{"formula": "MgMnO2", "sg": "C2/m", "case": "Cr substituting for Mn, 1 in 8", "xc": "r2SCAN", "remark": "doubtful: the run may have ended in a false, metastable or unconverged electronic or spin state", "net spin magnetisation per cell [μB]": 3}
{"formula": "wurtzite zinc telluride(10-10)", "sg": "No. 186", "case": "3.7-Å-thick slab", "xc": "HSE06@PBE", "computed lowest direct bandgap [eV]": 3.056, "experiment": "ZnTe (P63mc): band gap = 2.3 eV (nanostructure, micro-photoluminescence of single nanowires at room temperature)"}
{"formula": "beta-silicon nitride", "sg": "No. 176", "xc": "GLLB-SC", "computed lowest direct bandgap [eV]": 7.446, "experiment": "Si3N4 (Fd-3m): band gap = 4.85 eV (powder, soft X-ray emission and absorption)"}
{"formula": "trigonal WSSe", "sg": "No. 164", "case": "substitutional As impurity at the S site (As_S), site fraction 1/8", "xc": "PBE+D3(BJ)", "energy of substitution [eV]": 2.06}
{"formula": "Mn2IrPt", "sg": "C2/m", "xc": "r2SCAN", "remark": "not the ground state", "net magnetic moment μ [μB per atom]": 1.74}
{"formula": "monoclinic Ge3Si(110)", "sg": "No. 12", "case": "film thickness: 3.8 Å, termination: H", "xc": "PBEsol", "electron affinity χ [eV]": 2.83}
{"formula": "trigonal tellurium", "sg": "No. 152", "xc": "PBEsol", "mean atomic volume [Å³/atom]": 32.0, "experiment": "volume = 33.77 Å³/atom (diffraction)"}
{"formula": "orthorhombic In2SeS(100)", "sg": "No. 31", "case": "4.0-Å-thick slab", "xc": "PBEsol", "ionisation energy [eV]": 5.47}